First-principles data

According to WC, TaCuAl2 (I4/mmm) (on the lattice of TaTiAl2) has a DOS within ~0.2 eV of EF of 1.197 states/eV per atom and an average Fermi velocity of 2.614 10⁵ m/s. According to SevenNet-0 (machine-learned potential), In2AlN3 (indium aluminum nitride) (Cmc21) ((100) in-plane biaxial strain of +2.25%) has a cell volume per atom of 14.5 A^3/atom. At the rev-vdW-DF2 level, SnGeO3 (C2/m) ((001) in-plane biaxial strain of -0.75%) shows a hole effective mass (harmonic mean over directions) of 0.470 m_0, a strain energy of 0.846 meV per atom and an average in-plane normal stress (+ tensile, − compressive) of -1.139 GPa. According to r²SCAN, CdAl2O4 (cadmium aluminum oxide) (Fd-3m) (in the unit cell of ZnAl2O4) has a mean distance to the closest neighbouring atom of 1.895 Å and a ⟨dNN⟩ (Cd site, 4-fold coordination) of 2.029 Å. At the PET-OMAD-S (machine-learned potential) level, RuAgO3 (ruthenium silver oxide) (Fd-3m) shows a cell volume per atom of 12.4 A^3/atom. According to GGA-PBE, MgZnSe2 (R-3m) (-1% uniaxial strain along [0001]) has a minimum optical phonon frequency ω_min at the Γ point (imaginary modes negative) of 40.01 cm⁻¹. According to GGA-PBE, ordered InGa0.5Al0.5O3 (Cm) (uniaxially strained by +2.4% along [100]) has a theoretical min. direct gap of 1.409 eV. According to GGA-PBE, CsSn4As3 (cesium tin arsenide) (P4/mmm) has a cell volume per atom of 34.2 A^3/atom. At the LDA level, antifluorite Mg2Sn (Fm-3m) shows a compression modulus of 47 GPa. In the lab, Mg2Sn (Fm-3m) shows a bulk modulus of 41.3 GPa (single crystal, from measured single-crystal elastic constants). According to GGA-PBE, Rb7VAs4 (rubidium vanadium arsenide) (Pmn21) has a cell parameter a of 10.73 Å, a lattice parameter b of 9.540 Å and a lattice parameter c of 8.737 Å. At the GGA-PBEsol level, Ba3Si6N2O12 (P-3) (uniaxially strained by +2% along [1-100]) (remark: doubtful) shows a hole effective mass (harmonic mean over directions) of 1.841 m_0. According to PET-OMat-S (machine-learned potential), ordered Hf0.25Ti0.75O2 (C2/m) (uniaxially strained by -1.6% along [001]) has a strain energy of 1.271 meV per atom and a uniaxial normal stress (compression negative) of -2.296 GPa. At the PET-OMAD-S+D3(BJ) (machine-learned potential) level, W4Se5Te3 (P3m1) shows a C44 of 21.56 GPa and a Poisson's ratio (Hill) of 0.238. According to PBEsol+D3(BJ), SiGe2N4 (I-42d) has an average electronic part of the relative permittivity of 5.367, a n∞ (orientational average) of 2.317 and a ne − no of -0.008. At the GGA-PBE level, AuNiSn2 intermetallic (P-6m2) ((0001) in-plane biaxial strain of -3.6%) shows a cell volume per atom of 19.8 A^3/atom. According to GGA-PBE, Ti4FeBSi (Cmc21) has a magnetization M of 0.00 μB per atom.